First-principles data

Task: estimate the vdW-DF3-opt2 result for Ti2CCl2 [P-3m1].
Answer: mass density 3.89 g/cm3, ΔE vs. competing phases -109 meV per atom and density of states at the Fermi level 0.33 per eV per atom

Task: estimate the r2SCAN+U result for Cu2CoSiO5 [C2/m].
Answer: mass density 4.75 g/cm3 and ΔE vs. competing phases 37 meV per atom

Task: estimate the a hybrid's calculation of manganese's light (HSE06 ΔSCF on r2SCAN+U's structure, scaled to measurement) result for tetragonal Mg4ZnS5 [I-4m2, No. 119].
Answer: E_em(Mn²⁺) 2.206 eV

Q: What does r2SCAN+rVV10 give for the (11-20) surface plane of rhombohedral CdAlSbS [R3m, No. 160]?
A: The surface energy γ is 0.59 J m-2.

Task: estimate the DFT-r2SCAN result for Ti4TaC4 [C2/m].
Answer: area-averaged γ of the equilibrium crystal shape (ECS) 2.09 J m-2, surface area fraction of the dominant form on the equilibrium crystal shape 64.1 %, flatness of the crystal's equilibrium form 1.06, elongation ratio of the Wulff shape 1.05, degree of sphericity of the equilibrium crystal habit 0.83 and nanoparticle formation energy (size 5 nm) -0.732 eV per atom

Task: estimate the DFT-r2SCAN result for the (100) surface plane of cubic YHf3O [Pm-3m, No. 221].
Answer: surface energy γ 1.28 J m-2

Q: What does r2SCAN+rVV10 give for Ag2HgGeTe4 [I-42m]?
A: The calculated energy gap is 0.00 eV.

Task: estimate the DFT-r2SCAN result for orthorhombic La2WN3 [Immm, No. 71].
Answer: net magnetic moment μ 0.00 Bohr magnetons per atom

Q: What does DFT-r2SCAN give for the (010) surface plane of orthorhombic ScGe [Cmcm, No. 63] (remark: on (010), next to Sc)?
A: The kinetic barrier to dissociative adsorption of CH4 gas with the r2SCAN meta-GGA is 1.152 eV, the r2SCAN CH4* dissociation barrier is 1.32 eV, the r²SCAN transition state energy for dissociative chemisorption of CH4 is 1.15 eV and the energy of dissociatively adsorbed CH4 with adjacent fragments, using the r²SCAN functional is 0.67 eV.

Task: estimate the DFT-r2SCAN result for La2Y3Ru2 [C2/c].
Answer: bulk modulus B_0 54 GPa

Q: What does the study of a defect (r2SCAN, against HSE06's band edges, with one trapped carrier's self-interaction removed) give for a potassium substitutional on barium in monoclinic Ba5Si8O21 [C2/c, No. 15]?
A: The defect formation enthalpy at mid-gap E_F under the growth conditions most favourable to the defect is -0.28 eV.

Q: What does DFT-r2SCAN give for the (10-11) surface plane of hexagonal Li2CaAu3 [P63/mmc, No. 194]?
A: The surface energy γ is 0.77 J m-2.

Task: estimate the DFT-r2SCAN result for VMnCo4Si2 [R-3m].
Answer: modulus of rigidity 121 GPa and Young's modulus of elasticity 309 GPa

Q: What does r2SCAN+rVV10, harmonic give for orthorhombic BaYCuTe3 [Cmcm, No. 63]?
A: The minimum optical phonon frequency at q = 0 (r2SCAN, imaginary given as negative) is 37 cm-1, the ω_max(Γ) (r2SCAN, no LO-TO splitting) is 177 cm-1, the minimum r2SCAN phonon frequency at cell-doubling zone-boundary points (negative if imaginary) is 14 cm-1, the frequency of the leading phonon instability in r²SCAN (negative, 0 if no mode is unstable) is 0 cm-1, the highest lattice vibrational frequency from the r2SCAN meta-GGA is 200 cm-1 and the mode-averaged phonon frequency ω_avg from the r2SCAN meta-GGA is 103 cm-1.

Q: What does r2SCAN+rVV10 give for orthorhombic ScInTe3 [Cmc21, No. 36]?
A: The energy of exfoliation is 16.5 meV Å⁻² and the exfoliation energy without dispersion correction is 3.49 meV Å⁻².

Q: What does RPA, on RPBE's structures give for the (10-11) surface plane of hexagonal LaPt3Ga2 [P6/mmm, No. 191]?
A: The CO adsorption energy (RPA) is -0.84 eV.